Simulation summary

| formula | symmetry | functional | V/N [Å³ per atom] | experimental value |
|---|---|---|---|---|
| tetragonal RuRh | P4/mmm, tetragonal | DFT-PBE | 14.1 | - |
| monoclinic Hg2TeO4 | P2/c, monoclinic | MACE-MPA-0+D3(BJ) (machine-learned potential) | 19.9 | - |
| hexagonal TiSiC2 | P6_3mc, hexagonal | PET-OMat-S+D3(BJ) (machine-learned potential) | 11.6 | - |
| tetragonal ordered Sn0.25Ge0.75 | I-42d, tetragonal | DFT-PBEsol | 20.5 | - |
| SnSiGe2 | P31m | GFN1-xTB (tight binding) | 25.6 | - |
| tetragonal ordered Si0.75Ge0.25 | P-4m2, tetragonal | Tersoff (force field) | 20.6 | - |
| half-Heusler TiCoAs | - | MACE-MPA-0+D3(BJ) (machine-learned potential) | 14.6 | - |
| trigonal MnFeNi | P3m1, trigonal | SevenNet-l3i5 (machine-learned potential) | 10.5 | - |
| tetragonal ordered Ba0.5Sr0.5Zr0.5Ti0.5O3 | I-4, tetragonal | DFT-PBEsol | 13.2 | - |
| rhombohedral GeSnPCl | R3m, rhombohedral | DFT-PBEsol | 22.5 | - |
| alpha-quartz SiO2 | P3_221, trigonal | PET-OMat-S (machine-learned potential) | 13.3 | volume 12.56 Å³/atom (diffraction) |
| monoclinic ordered Zr0.5Ti0.5Si2 | C2/m, monoclinic | DFT-r2SCAN | 15.5 | - |
| ZnO | F-43m | vdW-DF | 12.9 | ZnO (P63mc): volume 11.80 Å³/atom (diffraction) |
| Y2Sc2InGa2N7 | Imm2 | DFT-PBEsol | 11.8 | - |
| monoclinic ZnCuSi2O6 | Cm, monoclinic | DFT-PBEsol | 9.7 | - |
| diamond cubic Si | Fd-3m, cubic | DFT (LDA) | 19.9 | volume 20.02 Å³/atom (298 K, diffraction) |